Crystal  Space group  Case  Method  Remark  Result  measured
Rb₂TeCl₃Br₃  R3m  +4.5% uniaxial deformation along [112̄0]  DFT (PBEsol)  -  hole effective mass (harmonic mean over directions) 1.638 m0; strain energy Es 2.429 meV per atom; uniaxial stress σ (positive in tension) 0.518 GPa  -
Zn₆S₅Se  P3m1  -  GLLB-SC  -  theoretical smallest direct gap 2.898 eV  -
As₂SeS₂  -  sheet  MS2  -  IP 6.0 eV  -
Ba₃TaTi₂O₉  P4/mmm  -1.5% uniaxial deformation along [110]  MACE-MPA-0 (machine-learned potential)  -  mean atomic volume 14 Å³ per atom  -
Ba₂SrPb₃O₉  Cmmm  -  DFT (PBEsol)  -  mean atomic volume 16 Å³ per atom  -
CdHgZn2S4  P3m1  +2% biaxial strain in the (0001) plane  HSE06@PBE  -  theoretical energy band gap 1.7 eV  -
RuCoNi2Si8  Cmmm  +1.5% biaxial strain in the (001) plane  DFT (PBE)  -  lattice parameter along the a axis 7.888 Å; b 11.13 Å; unit cell dimension c 3.783 Å; calculated density 5.019 g/cm³; mean NN distance 2.356 Å; shortest Si–X distance (X in the first shell) 2.346 Å  -
PbSiC₂  P4̄m2  -  r2SCAN+rVV10  -  E_form 0.7 eV per atom  -
PbHgSSe  Pmm2  -  PBE+D3  -  mean atomic volume 26 Å³ per atom  -
MgCl₂  P4₂/mnm  under biaxial strain of +2% in the (001) plane, other dimensions fixed  PBE+D3  -  CBM effective mass 0.36 m0  -
Cs3Cl2Br  Immm  -1.2% uniaxial strain along [100]  DFT (PBEsol)  -  lattice parameter along the a axis 4.883 Å; b 7.019 Å; unit cell dimension c 14.98 Å; calculated density 3.556 g/cm³; mean NN distance 3.451 Å; shortest Br–X distance (X in the first shell) 3.509 Å  -
SnPbSTe  R3m  -  DFT-LDA  -  E_form -0.2 eV per atom  -
BaAu₂ZrSe₄  Imm2  -  MACE-MPA-0 (machine-learned potential)  -  softest optical mode frequency at q = 0 (negative if unstable) -70.98 1/cm  -
ordered Ga₀.₇₅Al₀.₂₅N  P4̄3m  -  WC  -  theoretical energy band gap 2.1 eV  Ga0.75Al0.25N (alloy, amorphous): optical gap 4.1 eV (film, from transmission cutoff near 300 nm, UV-visible transmission)
MoSeTe  -  sheet  DFT (PBEsol)  -  theoretical energy band gap 1.2 eV  -
In₂PBi  P3m1  -  SCAN  doubtful: it includes the strain energy of another functional's geometry  E_form -0.1 eV per atom  -
Cd8S4Se3Te  Pm  +1% uniaxial strain along [001]  DFT (PBE)  -  mean atomic volume 29 Å³ per atom  -
W₂Co₂CuAl₃  Pmmm  ε_biax = -1.5% in the (100) plane  DFT (PBE)  -  lattice parameter along the a axis 3.717 Å; b 3.942 Å; unit cell dimension c 7.280 Å; calculated density 9.809 g/cm³; mean NN distance 2.583 Å; shortest W–X distance (X in the first shell) 2.581 Å  -
LaYCu₂Sb₄  P4mm  +2.4% uniaxial deformation along [100]  DFT (PBE)  -  theoretical energy band gap 0.0 eV  -
LiSi₂N₃  Cmc2₁  -  DFT-LDA  -  lattice parameter along the a axis 9.168 Å; b 5.250 Å; unit cell dimension c 4.753 Å; calculated density 3.053 g/cm³; mean NN distance 1.761 Å; shortest Li–X distance (X in the first shell) 2.028 Å  a = 9.213, b = 5.298, c = 4.78 Å (293 K, powder XRD, on the paper's own axes)
ScInYN₃  C2/m  -  PET-OMat-S (machine-learned potential)  without LO-TO splitting  highest Γ-point phonon frequency 597 1/cm  -
In₂Ga₂AlN₅  R3̄m  -  DFT-LDA  -  theoretical energy band gap 0.8 eV  -
GaInSb₂Te₆  -  sheet  DFT (PBEsol)  doubtful  IP 4.7 eV  -
ZrSi₃O₈  P3  +0.8% uniaxial deformation along [0001]  r2SCAN meta-GGA  -  theoretical energy band gap 5.6 eV  -
SrSe  Fm3̄m  in the unit cell of SrTe  GW (G0W0 from PBE)  -  theoretical smallest direct gap 3.580 eV  unstrained SrSe (NaCl type, Fm-3m): smallest direct gap 4.47 eV (single crystal, 2 K, direct gap at X point)
In₃AlP₂Sb₂  Amm2  -  DFT (PBEsol)  -  mean atomic volume 29 Å³ per atom  -
PdBrCl  Cc  -2% uniaxial deformation along [100]  rev-vdW-DF2  -  CBM effective mass 0.64 m0  -
tausonite (SrTiO₃)  -  ε_biax = +1.5% in the (001) plane  AM05  doubtful  hole effective mass (harmonic mean over directions) 1.175 m0  -
Sr₂BiAsO₆  I4/m  -  MACE-MPA-0+D3(BJ) (machine-learned potential)  -  softest optical mode frequency at q = 0 (negative if unstable) -78.54 1/cm  -
ordered GaTe₀.₅Se₀.₅  R3m  -  r2SCAN+D3(BJ)  -  bulk modulus B 28 GPa  -
TiGeC₂  P6₃mc  in the unit cell of TiSiC₂  DFT (PBEsol)  -  theoretical smallest direct gap 1.306 eV  -
ordered Sn₀.₅Ge₀.₅O  I4mm  -  HSE06 hybrid DFT  -  theoretical energy band gap 0.9 eV  -